| Crystal | Space group | Theory | Remark | Formation energy [eV per atom] | lab value |
|---|---|---|---|---|---|
| Au4N3Cl3 | C2 | PBE+D3(BJ) | doubtful: it includes the strain energy of another functional's geometry | 0.8 | - |
| SnOS | P2$_1$3 | LDA | - | -0.9 | - |
| ordered Mg$_{0.5}$Cd$_{0.5}$SeO$_4$ | C2/m | PBE+D3 | doubtful: it includes the strain energy of another functional's geometry | -1.2 | - |
| In2AlGaO6 | Cm | SCAN | doubtful: it includes the strain energy of another functional's geometry | -2.3 | - |
| ZnSnSb$_2$ | I-42d | PET-OMat-S (machine-learned potential) | - | -0.1 | - |
| ZrSSe | Cm | r2SCAN | doubtful: it includes the strain energy of another functional's geometry | -1.7 | - |
| La$_2$Pt$_3$AuSnSi$_3$ | P1 | PBEsol | - | -0.9 | - |
| ordered Ba$_{0.5}$Sr$_{0.5}$Al$_{0.5}$Ga$_{3.5}$ | Cm | r2SCAN | doubtful: it includes the strain energy of another functional's geometry | -0.5 | - |
| AgCuGa$_2$O$_4$ | P-6m2 | SCAN | doubtful: it includes the strain energy of another functional's geometry | -1.5 | - |
| WMo$_2$Si$_6$ | C222 | SevenNet-0 (machine-learned potential) | - | -0.5 | - |
| rutile WO$_2$ | - | r2SCAN | - | -2.0 | WO2 (P21/c): formation enthalpy -580 kJ/mol (298 K) |
| chalcopyrite CuInS2 | I-42d | PET-MAD-S 1.6+D3(BJ) (machine-learned potential) | - | -0.7 | formation enthalpy -222 kJ/mol (give or take 0.034, from 902 to 1,110 K, by Knudsen-cell mass spectrometry) |